ScInN2 [P4/mmm], at 6 GPa
functional: SCAN
remark: doubtful
hole mass (harmonic mean over directions): 0.506 m_e

AlBN$_2$ [R3m], -0.8% biaxial strain parallel to (0001)
functional: PBEsol
transverse speed of sound in a polycrystal: 6.604 km/s
elastic Debye temperature: 1089 K

Ca$_4$Te$_3$S [Pm-3m]
functional: LDA
electron effective mass: 0.31 electron masses

beta′-MgAg
functional: r2SCAN
density of states within about 0.4 eV of the Fermi level: 0.268 states/eV per atom

anatase (titanium(IV) oxide), at a pressure of 5 GPa
functional: PBEsol
elastic Debye temperature: 578.2 K
experiment: TiO2 (phase not stated) at ambient pressure: Debye temperature = 760 K (limit as T approaches 0 K)

rock-salt CaSe [Fm-3m], -3% biaxial strain in the (001) plane
functional: PBEsol
density: 4.120 g/cm³
mean distance to the nearest neighbour: 2.846 Å
shortest distance from Se to its first shell of neighbours: 2.846 Å
longest distance from Se to its first shell of neighbours: 2.962 Å
strain normal to the (001) plane: 0.979 %
experiment: unstrained CaSe (Fm-3m): density = 3.82 g/cm³

Ta$_2$NbCN$_2$ [P3m1]
functional: PBE
density of states within about 0.2 eV of the Fermi level: 0.399 states/eV per atom

Ru$_2$RhPt [I4/mmm]
functional: PBEsol
resistivity times mean free path, ρλ (mean over directions): 3.848 10⁻¹⁶ Ω m²
resistivity times mean free path, ρλ (in the basal plane): 3.918 10⁻¹⁶ Ω m²
resistivity times mean free path, ρλ (along c): 3.716 10⁻¹⁶ Ω m²
Poisson's ratio (Hill average): 0.249
longitudinal speed of sound in a polycrystal: 6.191 km/s
transverse speed of sound in a polycrystal: 3.578 km/s

HfNbSi [P3m1]
functional: PBE
density of states within about 0.2 eV of the Fermi level: 0.652 states/eV per atom
mean Fermi velocity: 4.217 10⁵ m/s

zinc telluride (ZnTe) [F-43m]
functional: LDA
calculated band gap: 1.29 eV
experiment: band gap = 2.26 eV

SnN$_3$ [R-3m]
functional: PET-OMAD-S (machine-learned potential)
shear modulus (Hill average): 39.22 GPa
Young's modulus (Hill average): 103.9 GPa
elastic constant C11: 161.3 GPa
elastic constant C12: 97.86 GPa
elastic constant C13: 44.92 GPa
elastic constant C33: 191.7 GPa

Ru$_2$Ir [P-3m1]
functional: PBEsol
density of states within about 0.2 eV of the Fermi level: 0.920 states/eV per atom
mean Fermi velocity: 6.023 10⁵ m/s
shear modulus (Hill average): 239.6 GPa
Young's modulus (Hill average): 588.1 GPa
elastic constant C11: 716.3 GPa
elastic constant C12: 204.4 GPa

lithium zinc thiophosphate (LiZnPS$_4$) [I-4], at a pressure of 3 GPa
functional: PBEsol
lowest optical phonon at the zone centre (negative if imaginary): 82.17 cm⁻¹
mean lattice thermal conductivity at 300 K: 3.618 W/(m K)
lattice thermal conductivity across the c axis at 300 K: 3.307 W/(m K)
lattice thermal conductivity along the c axis at 300 K: 4.240 W/(m K)
mean lattice thermal conductivity at 300 K with a single isotope of each element: 3.643 W/(m K)

hcp metallic silver
functional: PBEsol
lowest optical phonon at the zone centre (negative if imaginary): 68.73 cm⁻¹
resistivity from phonons at 300 K (in the basal plane): 1.924 μΩ cm
resistivity from phonons at 300 K (along c): 1.901 μΩ cm
electron-phonon coupling constant λ: 0.140
electrons' mean free path at 300 K: 45.37 nm
experiment: Ag (Fm-3m): resistivity = 1.6 μΩ cm (300 K), electron–phonon coupling constant = 0.13 (recommended thermodynamic lambda); Ag (fcc, Fm-3m): resistivity = 1.6 μΩ cm (293 K)

LiBSnO$_4$ [I-4]
functional: PBEsol
formation energy: -2.07 eV per atom

Na2O [Fm-3m], -1% uniaxial strain along [001]
functional: PET-OMAD-S (machine-learned potential)
volume: 14.1 Å³ per atom
experiment: unstrained Na2O (Fm-3m): volume = 14.25 Å³/atom (diffraction)

fluorite CdF2 [Fm-3m], -0.8% biaxial strain in the (001) plane
functional: PBEsol
remark: without LO-TO splitting
highest zone-center phonon: 312 cm⁻¹
experiment: unstrained CdF2 (Fm-3m): highest zone-centre phonon = 315 cm⁻¹ (300 K, Raman scattering)

rock-salt BaS [Fm-3m], +1% biaxial strain in the (001) plane
functional: PBE+D3
hole mass (harmonic mean over directions): 0.560 m_e
energy relative to the unstrained cell: 2.111 meV/atom
mean in-plane stress, positive in tension: 1.003 GPa

LiF [Fm-3m], at 3 GPa
functional: PBEsol
remark: doubtful
hole mass (harmonic mean over directions): 2.278 m_e

NiCu$_2$Hg [P4/mmm]
functional: LDA
remark: without LO-TO splitting
highest zone-center phonon: 232 cm⁻¹

half-Heusler MgNiSb
functional: LDA
volume: 17.4 Å³ per atom

cubic antiperovskite Sr$_3$NBi
functional: PBEsol
remark: without LO-TO splitting
highest zone-center phonon: 228 cm⁻¹

ZrTi$_2$HfN$_4$ [P4mm]
functional: MACE-MPA-0 (machine-learned potential)
lowest optical phonon at the zone centre (negative if imaginary): 110.0 cm⁻¹

NaLi$_2$Bi [Fm-3m]
functional: PBEsol
volume: 20.7 Å³ per atom